Computed values

Task: estimate the DFT (LDA) result for LuNi4P2 (P42/mnm, tetragonal).
Answer: calculated band gap 0.00 eV
Experimentally, it has a band gap of 0 eV (a metal, no gap).

Task: estimate the SCAN result for HfNiGeSi (Pm) (+2.4% biaxial strain in the (001) plane).
Answer: calculated band gap 0.00 eV